DFT results

compound & symmetry & system & measured & theory & V/N [Å3/atom] \\
\hline
Ag4In3 & I4/mmm & without spin polarization & - & r2SCAN meta-GGA & 20.0 \\
Li18Ta17ReO36 & Amm2 & - & - & r2SCAN meta-GGA & 9.5 \\
Mg2In2S5 & P-3m1 & - & - & r2SCAN meta-GGA & 22.8 \\
La32PN31 & Pm-3m & - & - & r2SCANh & 18.9 \\
Mg2SCl2 & P-3m1 & - & - & r2SCAN+rVV10 & 20.3 \\
Pd4Zn & R-3m & - & - & r2SCAN+rVV10 & 14.4 \\
calcium monoaluminate & P21/m & - & CaAl2O4 (P21/c): volume 12.73 Å³/atom (diffraction) & HSE06 hybrid DFT & 10.3 \\
Ta2NiSe7 & C2/m & - & - & r2SCAN+rVV10 & 21.6 \\
Ba12MnRu3O28 & P1 & - & - & r2SCAN meta-GGA & 15.8 \\
CsAuSnSe3 & C2/m & - & - & r2SCAN+rVV10 & 33.2 \\
Sc3Rh4Cu & R-3m & - & - & r2SCAN meta-GGA & 15.4 \\
Cd3ZnS4 & I-42m & - & - & r2SCAN+rVV10 & 23.5 \\
Mg2VO3 & P-3m1 & - & - & r2SCAN meta-GGA & 9.4 \\
LiGdO2 & Pnma & - & - & r2SCAN meta-GGA & 12.9 \\
Zn2SiTe4 & I-42m & - & - & r2SCAN+rVV10 & 29.9 \\
CaTaO4 & P-1 & - & - & r2SCAN+rVV10 & 13.9 \\
molybdenum(III) chloride & P-31c & - & MoCl3 (C2/c): volume 22.32 Å³/atom (diffraction) & r2SCAN+U+rVV10 & 24.3 \\
HgGa4As4S & Cm & - & - & r2SCAN+rVV10 & 23.0 \\
Zn26AlS27 & F-43m & - & - & r2SCANh & 19.8 \\
Nd2InTe & R-3m & - & - & r2SCAN+rVV10 & 32.1 \\
Th2NiRu & Fm-3m & - & - & r2SCAN meta-GGA & 21.8 \\
Sr2AlO3F & P4/nmm & - & - & r2SCAN meta-GGA & 13.1 \\
Nb2Te & P4/nmm & - & - & r2SCAN meta-GGA & 22.2 \\
La24ScIn7O48 & Cm & - & - & r2SCANh & 16.4 \\